Within PET-OMat-S (machine-learned potential), tetragonal HfO$_6$Zr$_2$ (I4/mmm) (3 GPa) is found to have an atomic volume of 10.9 Å^3/atom.
Within DFT-PBE, c-boron monophosphide is found to have an atomic volume of 11.7 Å^3/atom. Experiment gives it a volume of 11.68 Å³/atom (diffraction).
Within GFN1-xTB (tight binding), Sn2Ge5Si (Pm) is found to have an atomic volume of 25.4 Å^3/atom.
Within PET-MAD-S 1.6 (machine-learned potential), MgZn2O3 (Imm2) (+1% uniaxial strain along [010]) is found to have an atomic volume of 11.8 Å^3/atom.
Within PET-MAD-S 1.6 (machine-learned potential), orthorhombic Ba$_3$O$_9$Ti$_2$Zr (Pmm2) (8 GPa) is found to have an atomic volume of 13.0 Å^3/atom.
Ca2NBr (R-3m) was studied in DFT-PBE, where its atomic volume equals 20.7 Å^3/atom.
tetradymite-type Bi2SeTe2 (R-3m) was studied in rev-vdW-DF2, where its atomic volume equals 32.8 Å^3/atom.
Hf2Cd (I4/mmm) was studied in DFT-PBEsol, where its atomic volume equals 20.9 Å^3/atom.
trigonal CNTa$_2$ (P3m1) (-1% biaxial strain parallel to (0001)) was studied in r²SCAN+D3(BJ)-ATM, where its atomic volume equals 13.2 Å^3/atom.
trigonal Al$_2$C$_4$Hf$_3$Nb$_3$ (P$\bar{3}$m1) (+0.75% strain applied along the [0001] axis) was studied in PET-MAD-S 1.6 (machine-learned potential), where its atomic volume equals 14.3 Å^3/atom.
trigonal Hf$_2$Se$_6$Zr (P$\bar{3}$m1) (+0.8% biaxial strain parallel to (0001)) was studied in PBE+D3(BJ), where its atomic volume equals 24.6 Å^3/atom.
Within PET-OMat-S (machine-learned potential), trigonal C$_5$GeSn$_6$ (P3m1) is found to have an atomic volume of 18.2 Å^3/atom.
Cu (Fm-3m) was studied in DFT-PBE, where its atomic volume equals 12.0 Å^3/atom. In the lab, Cu (Fm-3m) shows a volume of 11.81 Å³/atom (diffraction).
Within DFT-PBEsol, hexagonal Br$_3$CsV (P6$_3$/mmc) (-1.5% biaxial strain parallel to (0001)) is found to have an atomic volume of 30.1 Å^3/atom. Experiment gives unstrained Br3CsV (P63/mmc) a volume of 31.36 Å³/atom (diffraction).
Within DFT-r2SCAN, tetragonal thorium orthogermanate (ThGeO$_4$) (I4$_1$/amd) (-1% strain applied along the [100] axis) is found to have an atomic volume of 14.3 Å^3/atom. Experimentally, unstrained ThGeO4 (I41/amd) has a volume of 14.24 Å³/atom (diffraction).
LiGaO2 (Pna21) (+0.5% biaxial strain in the (010) plane) was studied in PET-OMat-S (machine-learned potential), where its atomic volume equals 11.2 Å^3/atom. When unstrained LiGaO2 (Pna21) is measured, the volume is 10.75 Å³/atom (diffraction).